We ran PET-OMat-S (machine-learned potential) on Al (P = 4.5 GPa) and found that its cell volume per atom is 15.6 Å³/atom. In the lab, Al (Fm-3m) at ambient pressure shows a volume of 16.60 Å³/atom (diffraction).

We ran DFT (PBEsol) on Ge3Si (P3m1) and found that its cell volume per atom is 22.2 Å³/atom.

When orthorhombic FeS2 is calculated with TPSS, the cell volume per atom is 13.6 Å³/atom. When it is measured, the volume is 13.61 Å³/atom (diffraction).

We ran r2SCAN meta-GGA on Ac2SnZn (Fm-3m, no. 225) ((001)-plane biaxial strain: +0.5%) and found that its cell volume per atom is 32.5 Å³/atom.